optB86b-vdW run on CoNi2PtSi4(001) (P2_1/m), 7.7 Å thick film (remark: doubtful: it includes the strain energy of another functional's geometry) finished: surface energy = 1.8 J m-2
DFT-LDA run on rock-salt ZrN (Fm-3m), (001) surface, 11.5 Å film finished: E_vac − EF = 2.7 eV; vs expt.: ZrN (Fm-3m): work function 3.9 eV
SevenNet-l3i5 (machine-learned potential) run on BPTa2 (R-3m) (remark: without LO-TO splitting) finished: highest optical phonon frequency at Γ = 577 1/cm
PET-OMat-S (machine-learned potential) run on Co4Sb4TiZr3 (P-43m) finished: vt (polycrystal) = 3.152 km s⁻¹, Debye temperature from elastic wave velocities = 394.4 K
HSE06 hybrid DFT run on hafnium disulfide, I(S) in a sheet, substituted fraction x = 1/24 (remark: doubtful) finished: IP = 4.9 eV
DFT (PBEsol) run on face-centered cubic gold(001), 12.2 Å thick film finished: density of electronic states g(E) within roughly 0.2 eV on either side of the Fermi level = 0.271 states/eV per atom
DFT (PBE) run on Bi2GeTe4, 2D form, +3% in-plane biaxial strain (remark: doubtful) finished: IP = 4.7 eV
DFT-LDA run on Cu2Sb-type manganese aluminum germanide(100), 9.6 Å thick film finished: density of electronic states g(E) within roughly 0.2 eV on either side of the Fermi level = 0.594 states/eV per atom, spin polarization near EF = -18.80 %, highest spin magnetic moment among all atomic sites = 2.465 μ_B
DFT (PBE) run on L11 CuPt(11-20) (R-3m), 6.8 Å thick film finished: E_vac − EF = 4.7 eV
SevenNet-0 (machine-learned potential) run on wurtzite GeSi finished: volume per atom = 22 Å³ per atom
r2SCAN meta-GGA run on lutetium sulfide(0001) (R-3c), 6.0 Å thick film finished: mean NN distance = 2.511 Å, distance between the top and bottom atomic planes of the slab = 4.048 Å, shortest interatomic distance d_min = 2.470 Å
DFT (PBE) run on D019 trititanium aluminide(0001), 4.6 Å thick film finished: E_vac − EF = 4.3 eV
HSE06 hybrid DFT run on Al8As3PSb4 (R3m) finished: calculated E_gap = 1.2 eV
r2SCAN meta-GGA run on As2OSr4(100) (I4/mmm), 7.3 Å thick film finished: E_vac − EF = 2.9 eV
PET-OMAD-S (machine-learned potential) run on Ge3N8Sn3 (R-3m) finished: volume per atom = 12 Å³ per atom
HSE06@PBE run on Ga2InN3(010) (Cm), 15.0 Å thick film finished: electron affinity (EA) = 4.4 eV
PBEsol+D3(BJ) run on B1 zinc oxide finished: volume per atom = 9 Å³ per atom; vs expt.: ZnO (P63mc): volume 11.80 Å³/atom (diffraction)
r2SCAN meta-GGA run on Cr2Cs3F12V (Amm2) finished: density of electronic states g(E) within roughly 0.4 eV on either side of the Fermi level = 0.168 states/eV per atom, spin polarization near EF = 100 %, highest spin magnetic moment among all atomic sites = 2.341 μ_B
DFT (PBEsol) run on As4In5P(11-20) (R3m), 6.4 Å thick film finished: electron affinity (EA) = 4.6 eV
SevenNet-0 (machine-learned potential) run on ditantalum silicide (I4/mcm), V(Si)^0, supercell of 24 atoms, under silicon-rich conditions finished: formation enthalpy = 2.9 eV
AM05 run on AlMn3Zn2(110) (P4/mmm), 3.9 Å thick film (remark: doubtful: it includes the strain energy of another functional's geometry) finished: surface energy = 2.3 J m-2
HSE06@PBE run on Si3Ge2Sn (P3m1), (11-20) surface, 6.0 Å film, hydrogen-capped finished: electron affinity (EA) = 3.0 eV
DFT-LDA run on CuAlHfTiO6 (R3) (remark: doubtful) finished: hole effective mass (harmonic mean over directions) = 4.180 mₑ
DFT (PBE) run on HfZrO4 (P21), (001) surface, 5.3 Å film finished: IP = 4.6 eV